Calculated properties

* triclinic Zn(HF)$_{2}$(AsF$_{6}$)$_{2}$ [P$\bar{1}$]: r2SCAN+rVV10 formation energy per atom -2.2 eV per atom
* monoclinic InGa$_{2}$Al$_{2}$ [C2/m]: r²SCAN n(Ga 4p) per atom summed over filled states 2.3, centre of gravity of the occupied Ga 4p states with respect to the Fermi energy -3.54 eV, n(Al 3p) per atom summed over filled states 1.9, centre of gravity of the occupied Al 3p states with respect to the Fermi energy -4.19 eV
* orthorhombic GdFe$_{2}$AsN [Cmcm]: r²SCAN principal component of the electric field gradient at the arsenic site 0.98 ×10²¹ V/m², η of the EFG at As 0.97, As quadrupolar coupling constant C$_{Q}$ (absolute value) 7.34 MHz, highest-frequency As NQR line 4.21 MHz, principal component of the electric field gradient at the nitrogen site 0.76 ×10²¹ V/m², η of the EFG at N 0.39
* CsAg2LaCl6 [C2/c]: r2SCAN+rVV10 n(Cs 5p) per atom summed over filled states 6.0, mean energy of the filled cesium 5p states measured from the valence band edge -6.98 eV, n(Ag 4d) per atom summed over filled states 9.9, mean energy of the filled silver 4d states measured from the valence band edge -1.88 eV, n(La 5d) per atom summed over filled states 1.5, n(La 4f) per atom summed over filled states 0.2
* orthorhombic CuNiRhO$_{4}$ [Imma]: r2SCAN+U Ni quadrupolar coupling constant C$_{Q}$ (absolute value) 3.30 MHz, highest-frequency Ni NQR line 1.68 MHz, principal component of the electric field gradient at the rhodium site 5.17 ×10²¹ V/m², η of the EFG at Rh 0.78
* MgZn7 [Fm-3m]: r²SCAN optical reflectivity R at 450 nm 82 %, optical reflectivity R at 550 nm 88 %, optical reflectivity R at 633 nm 92 %, optical reflectivity R at 650 nm 93 %
* tetragonal Pd$_{2}$ZnIn [P4/mmm]: r²SCAN principal component of the electric field gradient at the palladium site 1.35 ×10²¹ V/m², η of the EFG at Pd 0.00, Pd quadrupolar coupling constant C$_{Q}$ (absolute value) 21.5 MHz, highest-frequency Pd NQR line 6.46 MHz, principal component of the electric field gradient at the zinc site 0.16 ×10²¹ V/m², η of the EFG at Zn 0.00
* orthorhombic Ca$_{4}$Ni$_{4}$Sn$_{3}$ [Cmcm]: r²SCAN V/N 22 Å³/atom
* trigonal NaTl$_{3}$Be$_{2}$Cl$_{8}$ [P$\bar{3}$m1]: r2SCAN+rVV10 energy offset between the first and second valence bands 0.01 eV
* triclinic Rb$_{4}$PoO$_{4}$ [P$\bar{1}$]: r²SCAN n(Rb 4p) per atom summed over filled states 5.9, mean energy of the filled rubidium 4p states measured from the valence band edge -10.96 eV, n(Po 6p) per atom summed over filled states 2.0, mean energy of the filled polonium 6p states measured from the valence band edge -4.12 eV, n(O 2p) per atom summed over filled states 5.2, mean energy of the filled oxygen 2p states measured from the valence band edge -2.00 eV
* wurtz-stannite AgCd$_{2}$GaSe$_{4}$: r2SCAN+rVV10 m$_{e}$* (DOS) 0.10 m_e, effective density of states in the conduction band at 300 K 8.2e+17 per cm³, E$_{CB2}$ − E$_{CB1}$ 1.35 eV, hole effective mass 0.81 m_e, density-of-states mass m$_{d}$* for holes 1.1 m_e, N$_{v}$ at 300 K 2.9e+19 per cm³
* monoclinic AuAlBr$_{5}$ [C2/c]: r2SCAN+rVV10 5d-projected local density of states at the Fermi level per eV per gold atom 0.12, 3p-projected local density of states at the Fermi level per eV per aluminum atom 0.002, 4p-projected local density of states at the Fermi level per eV per bromine atom 0.048
* tetragonal YbPt$_{2}$Si$_{2}$ [I4/mmm]: r²SCAN DOS at E$_{F}$ with SOC 1.20 per eV per atom
* monoclinic VFe$_{4}$Ir [C2/m]: r²SCAN bare plasma frequency ω$_{pl}$ 4.48 eV, root-mean-square Fermi velocity 4.13 ×10⁵ m/s, bulk resistivity × electron mean free path 11.0 ×10⁻¹⁶ Ω m², minimum plasma energy ħω_p 4.38 eV, plasma frequency along the direction where it is highest 4.67 eV, product of bulk resistivity and mean free path (ρ$_{0λ}$) along the optimal axis 9.97 ×10⁻¹⁶ Ω m²
* orthorhombic Rh$_{8}$GeSb$_{2}$ [Immm]: r²SCAN optical dielectric constant (real part, 633 nm) -10, imaginary part of the dielectric constant at a wavelength of 633 nm 38
* triclinic C$_{13}$H$_{12}$FNO$_{4}$ [P$\bar{1}$]: r2SCAN+rVV10 m$_{e}$* (DOS) 8.8 m_e, effective density of states in the conduction band at 300 K 6.5e+20 per cm³, E$_{CB2}$ − E$_{CB1}$ 0.18 eV, hole effective mass 5.2 m_e, density-of-states mass m$_{d}$* for holes 5.5 m_e, N$_{v}$ at 300 K 3.2e+20 per cm³
* monoclinic RbAgZrSe$_{2}$S [P2$_{1}$/m]: r2SCAN+rVV10 principal component of the electric field gradient at the rubidium site 2.65 ×10²¹ V/m², η of the EFG at Rb 0.88, Rb quadrupolar coupling constant C$_{Q}$ (absolute value) 8.55 MHz, highest-frequency Rb NQR line 4.80 MHz, principal component of the electric field gradient at the silver site -1.26 ×10²¹ V/m², η of the EFG at Ag 0.40
* monoclinic Mg$_{4}$W$_{2}$O$_{9}$ [C2/c]: r2SCAN+U B/G 2.05, longitudinal sound velocity v$_{L}$ 6.42 km s⁻¹, transverse speed of sound 3.49 km s⁻¹, v$_{m}$ 3.89 km s⁻¹, Debye temperature 526 K, minimum lattice thermal conductivity 1.5 W m-1 K-1
* tetragonal ZrTiGa [P4/nmm]: r²SCAN 4d-projected local density of states at the Fermi level per eV per zirconium atom 0.99, 3d-projected local density of states at the Fermi level per eV per titanium atom 0.69, 4s-projected local density of states at the Fermi level per eV per gallium atom 0.007, 4p-projected local density of states at the Fermi level per eV per gallium atom 0.20
* rhombohedral Li$_{2}$AgLaI$_{6}$ [R3]: r2SCAN+rVV10 average Bader charge of Li 0.91 e, average Bader charge of Ag 0.40 e, average Bader charge of La 1.88 e, average Bader charge of I -0.68 e
* orthorhombic LaYCu$_{3}$ [Cmcm]: r²SCAN bulk elastic modulus 71 GPa
* Hf3Ir6Si5 [Pmmn]: r²SCAN V/N 15 Å³/atom
* triclinic C$_{4}$H$_{6}$N$_{4}$O$_{3}$S$_{2}$ [P$\bar{1}$]: r2SCAN+rVV10 V/N 10 Å³/atom [measured: volume = 10.81 Å³/atom (100 K, diffraction)]
* tetragonal FeRhSe$_{2}$ [P$\bar{4}$m2]: r2SCAN+rVV10 fractional change in magnetic moment per fractional change in volume 0.22, B 35.2 GPa
* Cs2HgPb [Cmcm]: r²SCAN Hg–Pb nearest-neighbor distance 2.86 angstrom, Cs–Hg nearest-neighbor distance 3.95 angstrom
* orthorhombic CuPO$_{3}$ [Pbcm]: HSE computed minimum direct energy gap 3.37 eV, computed SOC-corrected band gap 3.36 eV
* monoclinic BaSrCa$_{2}$Te$_{4}$ [P2/m]: r2SCAN+rVV10 Ca–Te nearest-neighbor distance 3.19 angstrom, Sr–Te nearest-neighbor distance 3.36 angstrom, Ba–Te nearest-neighbor distance 3.41 angstrom
* tetragonal Ba$_{2}$Mg$_{3}$In$_{4}$Al [P$\bar{4}$m2]: r²SCAN optical dielectric constant (real part, 633 nm) 3.2, imaginary part of the dielectric constant at a wavelength of 633 nm 19
* orthorhombic Nb$_{2}$NiIr$_{5}$ [Amm2]: r²SCAN 4d-projected local density of states at the Fermi level per eV per niobium atom 0.20, 3d-projected local density of states at the Fermi level per eV per nickel atom 0.86, 5d-projected local density of states at the Fermi level per eV per iridium atom 0.49
* monoclinic AgPd$_{2}$F$_{5}$ [C2/m]: r²SCAN (remark: elastically unstable) elastic constant C$_{11}$ 51.2 GPa, elastic constant C$_{12}$ 29.5 GPa, elastic constant C$_{13}$ 49.7 GPa, elastic constant C$_{22}$ 92.4 GPa, elastic constant C$_{23}$ 38.9 GPa, elastic constant C$_{33}$ 78.8 GPa
* monoclinic CoRhTiSe$_{4}$ [Cm]: r2SCAN shifted to the HSE06 gap refractive index along c* at a wavelength of 589 nm 3.71, a-axis refractive index at 589 nm 4.13, b-axis refractive index at 589 nm 4.31
* monoclinic Rb$_{3}$TiSe$_{3}$ [C2/m]: r2SCAN+rVV10 effective mass of electrons 1.20 m_e